Computed values

Compound & Symmetry & Functional & Remark & Result & experiment \\
\hline
plattnerite (lead(IV) oxide) & - & r2SCAN & - & volume per atom 14.1 Å³ per atom & volume 13.87 Å³/atom (diffraction) \\
DyCo3B2 & P6/mmm & r2SCAN & 4f moments left out & largest site-resolved magnetic moment 0.60 Bohr magnetons; magnetic polarization J 0.00 T; absolute spin polarisation at the Fermi level 0.00 %; lowest energy among non-FM spin configurations, referenced to FM -16 meV per magnetic atom & saturation moment per atom 1.267 μB (5 K, SQUID magnetometry) \\
Ir$_{2}$Si & #62 & r2SCAN & - & theoretical density 16.98 g cm⁻³; decomposition energy (negative if stable) 75 meV atom⁻¹; atomization energy per atom 6.80 eV atom⁻¹; density of states at the Fermi level 0.45 per eV per atom & density 17.066 g/cm³ (X-ray) \\
(010) Fe$_{4}$Mn surface & #69 & r2SCAN & - & WF 4.51 eV & - \\